| Compound | Symmetry | measured | Method | Result |
|---|---|---|---|---|
| Dy4Se7 | P-4m2 | - | r²SCAN | ΔE_f -1.95 eV/atom |
| Au₆Ba₅P₆ | P3̄1m, No. 162 | - | r²SCAN | magnetic moment per atom 0.00 μ_B/atom |
| bismuthinite (Bi₂S₃) | - | - | r2SCAN+D4 | magnetic moment per atom 0.00 μ_B/atom |
| Re3Al | Pm-3n | - | GGA-PBE | ΔE_f 0.05 eV/atom |
| ClPtTe | P1̄, No. 2 | - | r2SCAN+D4 | ΔE_f -0.37 eV/atom |
| Fe₆GaPt | Fm3̄m, No. 225 | - | r²SCAN | magnetic moment per atom 2.13 μ_B/atom |
| F₆PbSr | P4₂/mcm, No. 132 | - | r²SCAN | calculated energy band gap 4.03 eV |
| AlNiTa | F4̄3m, No. 216 | - | GGA-PBE | cell volume per atom 16.0 Å3/atom |
| TaVW4Al2 | P-4m2 | - | r²SCAN | magnetic moment per atom 0.00 μ_B/atom |
| Ba₂Ni₂O₅ | Amm2, No. 38 | - | r2SCAN+U | magnetic moment per atom 0.00 μ_B/atom |
| Fe₂MnNi₄Sb₄ | P4̄2m, No. 111 | - | r²SCAN | volumetric mass density 7.54 g/cm^3; cohesive energy E_c 3.90 eV/atom; DOS(E_F) 0.249 per eV per atom |
| HfPdSi | Pnma | - | GGA-PBE | magnetic moment per atom 0.00 μ_B/atom |
| Be₂MgSe₃ | Cmc2₁, No. 36 | - | HSE | calculated minimum direct band gap 3.97 eV |
| Be₂C₃W₂ | P6₃/mmc, No. 194 | - | r²SCAN | magnetic moment per atom 0.00 μ_B/atom |
| Na3Cu2O4 | P21/c | - | r²SCAN | ΔE_f -1.22 eV/atom |
| Cl₄CuLi₂ | C2/m, No. 12 | - | r2SCAN+rVV10 | calculated minimum direct band gap 1.14 eV |
| Fe₂MgSc₃Si₄ | Cm, No. 8 | - | r²SCAN | cell volume per atom 16.3 Å3/atom |
| Cs₂Pt | Pnma, No. 62 | - | GGA-PBE | cell volume per atom 42.0 Å3/atom |
| CrN | R3̄m, No. 166 | CrN (Pnma): bulk modulus = 262 GPa (powder, 295 K, synchrotron XRD in a diamond-anvil cell) | GGA-PBE | K_0 347 GPa |
| B₂Be₃N₂O₃ | Pmn2₁, No. 31 | - | GGA-PBE | ΔE_f -2.04 eV/atom |
| AlInSe₃ | R3m, No. 160 | - | r²SCAN | ΔE_f -0.83 eV/atom |
| MnNa₂O₄Ru | P2/m, No. 10 | - | HSE | cell volume per atom 10.7 Å3/atom |
| GdGeLu | Pnma, No. 62 | - | r²SCAN | volumetric mass density 8.97 g/cm^3; energy relative to competing phases -16 meV/atom; cohesive energy E_c 4.87 eV/atom; DOS(E_F) 0.30 per eV per atom |
| F₆MnTl₂ | P4₂/mmc, No. 131 | - | r2SCAN+U | largest atom-resolved magnetic moment 4.18 Bohr magnetons; volume magnetization μ_0M 0.00 T; energy of the lowest non-ferromagnetic order relative to the ferromagnetic state -30.8 meV per magnetic atom |